monoclinic Na3Sb2Te2O12F (Cm) by hybrid DFT (HSE06) => calculated E_gap 2.46 eV
perovskite PrCrO3 by r²SCAN+U => volume per atom 11.7 Å^3/atom [observed: PrCrO3 (Pm-3m): volume = 11.77 Å³/atom (diffraction)]
monoclinic calcium iron aluminum oxide (Ca2FeAlO5) (P21/m) by r²SCAN+U => incompressibility 146 GPa
fergusonite YNbO4 (C2/c), interstitial Ar by r²SCAN, against HSE06's band edges => acceptor ionisation energy (E_A − E_V) 4.43 eV
trigonal In4Sb2S9 (P-3c1) by DFT (r2SCAN) => magnetization M 0.00 μ_B/atom
(312) orthorhombic Li-Ni-Sn compound LiNi5Sn3 surface (Cmcm), no spin by DFT (r2SCAN) => specific surface energy 0.95 J m⁻²
rhombohedral yttrium aluminum carbide (YAl3C3) (R3m) by DFT (r2SCAN) => formation enthalpy -0.40 eV/atom
CsTi2Ir8Sb2 (P4/mmm) by DFT (r2SCAN) => elongation ratio of the Wulff shape 1, flatness of the equilibrium crystal habit 6.44, Wulff area fraction of the main facet family 75 %, mean specific surface energy of the Wulff polyhedron 0.59 J m⁻², 5 nm particle formation energy -0.414 eV/atom, Wadell sphericity of the Wulff polyhedron 0.56
orthorhombic ordered In0.5Al0.5P (Pna21) by HSEsol => formation enthalpy -0.51 eV/atom
KMg2V4Si8O24 (P2/m) by DFT (r2SCAN) => incompressibility 67 GPa
Pd2Al5 (I4/mmm) by DFT-PBEsol => rigidity modulus 40 GPa, Young's modulus of elasticity 108 GPa
Cs2PrTe2I (P-3m1) by r²SCAN+rVV10 => electron effective mass m* 0.70 m0
trigonal KSc6Te6Se3 (P-31m) by r²SCAN+rVV10 => incompressibility 25 GPa
trigonal thulium zirconium nitride (Tm2ZrN3) (P-3m1), interstitial H by DFT (r2SCAN) (remark: 4f moments left out) => single-atom hydrogen binding energy in the host -0.90 eV, relaxation volume Ω_rel of an interstitial hydrogen atom 3.4 Å³, change in the cell's net magnetic moment due to a single hydrogen interstitial 0.00 μ_B
orthorhombic beryllium gallium aluminum oxide (BeGaAlO4) (Imma) by hybrid DFT (HSE06) => calculated E_g (direct) 6.81 eV, calculated band gap including spin-orbit coupling 6.80 eV
rhombohedral indium zirconium nitride (In2Zr8N9) (R-3m) by DFT-PBEsol => volume per atom 13.3 Å^3/atom
orthorhombic cesium tantalum sulfide (Cs4Ta2S11) (Pca21) by hybrid DFT (HSE06) => calculated E_g (direct) 2.66 eV
triclinic TlTa4Sb11O32 (P1) by DFT (r2SCAN) => cohesion energy 5.06 eV/atom
rhombohedral Na2H3IO6 (R3) by hybrid DFT (HSE06) => calculated E_gap 4.65 eV
monoclinic Co-Ir compound Co3Ir2 (C2/m) by DFT (r2SCAN) => formation enthalpy 0.07 eV/atom
monoclinic GaTeI (P21/c) by DFT (r2SCAN) => incompressibility 12 GPa
rhombohedral manganese scandium tantalum oxide (Mn2ScTaO6) (R3) by r²SCAN+U => magnetization M 0.00 μ_B/atom
(100) cubic Sr2P7I surface (P213) by DFT (r2SCAN) => ionization energy 5.16 eV
tetragonal Zr32BC24N7 (P4/mmm) by DFT (r2SCAN) => magnetization M 0.00 μ_B/atom
tetragonal mercury beryllium selenide (Hg3BeSe4) (I-42m) by HSE06 with spin-orbit coupling where it matters, at 300 K => HSE06 density-of-states hole mass m_dh 0.46 m0
La4AlN3 (P4mm) by DFT (r2SCAN) => magnetization M 0.00 μ_B/atom
hexagonal rhenium nitride (Re3N) (P-6m2) by DFT (r2SCAN) => crystallographic density D_x 19.46 g/cm³, cohesion energy 6.96 eV/atom, total density of states (TDOS) at E_F 0.418 per eV per atom
monoclinic cobalt gallium aluminum oxide (CoGaAl2O6) (Pc), (10-1) surface, no spin by DFT (r2SCAN) => specific surface energy 1.80 J m⁻²
orthorhombic scandium tantalum oxide (ScTa3O9) (Pmc21) by DFT (r2SCAN) => incompressibility 124 GPa
orthorhombic potassium magnesium selenide (K2MgSe2) (Ibam) by r²SCAN+rVV10 => volume per atom 30.3 Å^3/atom
monoclinic sodium hafnium tin sulfide (Na6HfSn2S9) (C2/m) by hybrid DFT (HSE06) => calculated E_gap 2.63 eV
monoclinic ordered MnGe0.5Si0.5 (P21) by DFT (r2SCAN) => incompressibility 142 GPa